Computed values

| Formula | Space group | Theory | Volume [Å³ per atom] | experiment |
|---|---|---|---|---|
| NbLaS4 | P-1, No. 2 | r2SCAN+rVV10 | 22 | - |
| AlGaMnSmGe | P4/nmm, No. 129 | r2SCAN meta-GGA | 19 | - |
| MoBa2N2 | I4/mmm, No. 139 | r2SCAN meta-GGA | 23 | - |
| FeO | C2/c | r2SCAN+U | 11 | FeO (R-3m): volume 10.07 Å³/atom (8 K, diffraction) |
| Al3NiO6 | P1, No. 1 | r2SCAN+U | 9 | - |
| VPdAs | P-62m | r2SCAN meta-GGA | 16 | - |
| nickel thiocyanate (Ni(SCN)2) | C2/m, No. 12 | r2SCAN+rVV10 | 16 | volume 15.96 Å³/atom (2 K, diffraction) |
| RuTiO4 | Pmn21, No. 31 | r2SCAN+U | 11 | - |
| SnHfOs2 | Fm-3m, No. 225 | r2SCAN+rVV10 | 17 | - |
| hafnium carbonate (Hf(CO3)2) | Pa-3, No. 205 | r2SCAN+rVV10 | 13 | - |
| calcite-type strontium carbonate | - | r2SCAN meta-GGA | 14 | SrCO3 (Pnma): volume 12.84 Å³/atom (diffraction) |
| PtVO2 | Pm | r2SCAN+U | 12 | - |